First-principles data

At the r2SCAN+D3(BJ) level, Hf₂Se₄Te₂V (C2/m) (at 6 gigapascals) shows a magnetic moment per atom of 0.18 μB/atom.
According to r²SCAN, B2 MnNi (Pm3̄m) has a magnetic moment per atom of 2.42 μB/atom.
At the r²SCAN level, AuCrPPt₄ (P4/mmm) (same cell size and shape as CrPt₄CoP) shows a magnetic moment per atom of 0.56 μB/atom.
At the HSE06 level, Au₃Cr (I4/mmm) shows a magnetic moment per atom of 0.00 μB/atom.
According to BEEF-vdW, Co₄Ni (Immm) (-0.8% biaxial strain parallel to (100)) has a magnetic moment per atom of 1.46 μB/atom.
According to HSE06, dicobalt boride (I4/mcm) (+2.4% biaxial strain parallel to (001)) has a magnetic moment per atom of 1.08 μB/atom. Measurements on Co2B (I4/mcm) find a net moment of 0.54 μB/atom (at a low temperature, by magnetometry, on a single crystal).
At the r2SCAN+rVV10 level, F₆PbRh (R3̄m) shows a magnetic moment per atom of 0.13 μB/atom.
According to N12, V5Te8 (C2/m) has a magnetic moment per atom of 0.41 μB/atom.
According to MS-B86bl, Au₃Co₃Fe (R3m) has a magnetic moment per atom of 1.23 μB/atom.
According to r²SCAN, Fe4Co2PdNi (P4mm) (at 2 GPa) has a magnetic moment per atom of 2.06 μB/atom.
At the GGA-PBEsol level, MnAl3 (P42/mnm) (+1.6% biaxial strain in the (001) plane, other dimensions held) shows a magnetic moment per atom of 0.25 μB/atom.
According to HSE06, MnN₃Sr₃ (P6₃/m) (+0.5% biaxial strain parallel to (0001)) has a magnetic moment per atom of 0.29 μB/atom.
At the LDA level, Ag₂CoI₄ (P4̄2m) (spin-parallel state) shows a magnetic moment per atom of 0.43 μB/atom.
According to r2SCAN+rVV10, Sr2FeCuO4 (C2/m) (at 3 GPa) has a magnetic moment per atom of 0.00 μB/atom.
At the HSE06 level, GdSn₃ (P4/mmm) (uniaxial strain ε = -1.5% along [110]) shows a magnetic moment per atom of 0.00 μB/atom.
According to PBEsol+U, Li₃O₄U (P2/c) has a magnetic moment per atom of 0.12 μB/atom.